Simulation summary

CH3Cl [P21/c] by rVV10 → d_max from Cl to its first coordination shell 1.815 Å
HfVSn2S8 [P3m1] by r2SCAN+D3(BJ) → net spin moment 0.08 μB/atom
PbHg3STe3 [R3m] by DFT-HSE06 (remark: doubtful: it includes the strain energy of another functional's geometry) → E_f -0.20 eV atom⁻¹
HfTiNbGe [P4mm] by DFT-HSE06 → electronic DOS in a window of about ±0.2 eV centered on the Fermi energy 0.560 states/eV per atom, average vF 4.059 10⁵ m/s, Hill-averaged shear modulus GH 49.65 GPa, E_VRH 133.2 GPa, c11 181.7 GPa, c12 142.1 GPa
ZrCoCu4 [F-43m] by DFT-r2SCAN → net spin moment 0.20 μB/atom
Cs2TlBiCl6 [Fm-3m] by PET-OMAD-S+D3(BJ) (machine-learned potential) → cell volume per atom 34.6 Å³ per atom
ScTaP2 [P4/mmm], in the unit cell of ScZrP2 by DFT-HSE06 → electronic DOS in a window of about ±0.2 eV centered on the Fermi energy 0.409 states/eV per atom, average vF 8.418 10⁵ m/s
ordered GeS0.2Se0.6Te0.2 [R3m], R3m configuration, 29% heteroatomic pairs by DFT-PBEsol → cell volume per atom 22.2 Å³ per atom
AgSn2Sb [P4/mmm] by DFT-PBEsol → cell volume per atom 25.5 Å³ per atom
CFN [Imm2], 1 GPa by r2SCAN+D3(BJ) (remark: doubtful) → cell volume per atom 14.4 Å³ per atom
NbIrSi [Imma], in the unit cell of NbNiSi by DFT-r2SCAN → nearest-neighbor distance averaged over all atoms 2.513 Å, average of the 6 shortest interatomic distances from the Ir site 2.387 Å
Ti2Rh4Ni2B [I4/mmm], +2% uniaxial strain along [110], other dimensions held by DFT-HSE06 → electronic DOS in a window of about ±0.2 eV centered on the Fermi energy 0.487 states/eV per atom, total energy per atom referenced to zero strain 5.149 meV atom⁻¹, stress along the uniaxial loading direction (positive for tension) 6.507 GPa
RhFeNi2O6 [R3], R3 order with 50% unlike pairs by DFT-r2SCAN → calculated band gap Eg 0.00 eV
Cs2MnF6 [P-3m1] by TASK → largest local magnetic moment (spin contribution) 2.976 μ_B
H6SeSBr2 [R3m] by MACE-MPA-0+D3(BJ) (machine-learned potential) → cell volume per atom 17.1 Å³ per atom
C26H26F2N2S3 [P-1] by rVV10 → calculated band gap Eg 1.04 eV
NiS2 [P6_3mc], [11-20] axis strained uniaxially by -3.6% by DFT (LDA) → electronic DOS in a window of about ±0.2 eV centered on the Fermi energy 0.396 states/eV per atom
Ti4VIn3 [I4/mmm] by optB88-vdW (remark: doubtful: it includes the strain energy of another functional's geometry) → E_f -0.09 eV atom⁻¹
ordered TiSi0.5Ge0.5 [C2/m] by DFT-r2SCAN → a-axis lattice constant 8.431 Å, b 3.649 Å, lattice parameter c 8.921 Å, ρ 5.338 g cm⁻³, nearest-neighbor distance averaged over all atoms 2.617 Å, angle between the a and c axes of the conventional cell 117.0 deg
Mg4Bi2O [I4/mmm] by MACE-MPA-0 (machine-learned potential) → incompressibility 42 GPa
CTe2 [P4_2/mnm], 1.5 GPa by HSE06+D3 → volume strain εV -19.87 %
Mn7Ni [Im-3m] by TASK → electronic DOS in a window of about ±0.2 eV centered on the Fermi energy 0.840 states/eV per atom, spin polarisation of the electronic states near the Fermi level -10.93 %, largest local magnetic moment (spin contribution) 3.289 μ_B
WNb10 [C2/m] by DFT-HSE06 → calculated band gap Eg 0.00 eV
Se2S [P1], biaxial ε∥ = -1.2%, (001) plane by r2SCAN+rVV10 → total energy per atom referenced to zero strain 0.767 meV atom⁻¹, mean biaxial stress (tension positive) -0.272 GPa
4H-Ge [P63/mmc], +3% shear strain between [11-20] and [1-100] by AM05 → optical extinction coefficient at a wavelength of 589 nm 1.843, real part of the complex refractive index at 193 nm 0.830, optical extinction coefficient at a wavelength of 193 nm 2.602; vs lab value: unstrained Ge (amorphous): refractive index 4 (long-wavelength limit)
Sc2Au2Zn3 [C2/m], biaxial ε∥ = +1.2%, (100) plane by DFT-r2SCAN → d_max from Zn to its first coordination shell 2.719 Å, relative change in the (100) interplanar spacing -1.431 %
NiCu6 [C2/m] by DFT-PBEsol → average of the 12 shortest interatomic distances from the Ni site 2.495 Å
C2H4O2SSe [Pc], 3 GPa by r2SCAN+rVV10+SOC → electron band mass 0.85 mₑ
ScAlO3 perovskite by SCAN (remark: doubtful: it includes the strain energy of another functional's geometry) → E_f -3.67 eV atom⁻¹
Zn3SnSe4 [I-42m] by PBE0-1/3 → calculated Eg^dir 3.187 eV
hexagonal Gd2O3 [P-3m1] by DFT-PBEsol → a-axis lattice constant 3.706 Å, lattice parameter c 5.835 Å, ρ 8.675 g cm⁻³, nearest-neighbor distance averaged over all atoms 2.299 Å, shortest O–neighbor distance in the first coordination shell 2.229 Å, d_max from O to its first coordination shell 2.581 Å; vs lab value: Gd2O3 (phase not stated): density 7.41 g/cm³ (theoretical (fully dense))
SrRuO3 [I4/mcm], at 3 GPa by LDA+SOC → net spin moment 0.24 μB/atom; vs lab value: SrRuO3 (orthorhombic perovskite, Pnma) at ambient pressure: saturation moment per atom 0.32 μB (single crystal, magnetization)